Simulation summary

Q: What does DFT-HSE06 give for ordered Sc$_2$In$_{0.5}$Al$_{0.25}$Ga$_{0.25}$ (space group No. 44) (+4.5% biaxial strain in the (100) plane, other dimensions held)?
A: The calculated band-gap energy is 0.00 eV.

Q: What does DFT-PBEsol give for As$_2$FePdTi$_2$ (space group No. 122) (at 2.5 GPa)?
A: The volume is 15.4 Å3/atom.

Q: What does vdW-DF-cx give for cubic Sr2NiWO6 (space group Fm-3m)?
A: The max. atomic spin moment m$_s$ is 1.591 μ_B.
When Sr2NiWO6 (tetragonal B-site ordered double perovskite, I4/m) is measured, the ordered moment is 1.9 μB (for Ni, 1.5 K, neutron powder diffraction).

Task: estimate the rev-vdW-DF2 result for Mo$_3$S$_6$SnTe$_2$ (space group No. 156).
Answer: electronic DOS in a window of about ±0.4 eV centered on the Fermi energy 0.136 states/eV per atom

Task: estimate the vdW-DF-C09 result for Bi$_2$OS$_2$ (space group No. 129).
Answer: volume 21.8 Å3/atom

Q: What does PET-MAD-S 1.6 (machine-learned potential) give for CdCu$_2$Te$_4$Zr (space group No. 39) (remark: doubtful: the cell is unstable against strain in DFT)?
A: The incompressibility is 47 GPa.

Task: estimate the DFT-r2SCAN result for Al$_3$AsIn$_3$P$_2$Sb$_3$ (space group No. 1).
Answer: conduction-band effective mass 0.11 m₀

Q: What does vdW-DF3-opt1 give for Mg2Cd2HgTe5 (space group Cm) (remark: doubtful: it includes the strain energy of another functional's geometry)?
A: The enthalpy of formation is -0.51 eV per atom.

Task: estimate the DFT-r2SCAN result for AgCo$_2$Nb (space group No. 225).
Answer: electronic DOS in a window of about ±0.2 eV centered on the Fermi energy 0.417 states/eV per atom and ⟨v$_F$⟩ 3.280 10⁵ m/s

Q: What does SCAN give for Ag$_2$F$_3$ (space group No. 167) (started as R-3c)?
A: The electronic DOS in a window of about ±0.2 eV centered on the Fermi energy is 0.422 states/eV per atom.

Q: What does rev-vdW-DF2 give for FMnSe$_5$ (space group No. 1)?
A: The volume is 23.7 Å3/atom.

Task: estimate the DFT-PBEsol result for CaGe$_2$ (space group No. 136).
Answer: calculated band-gap energy 0.00 eV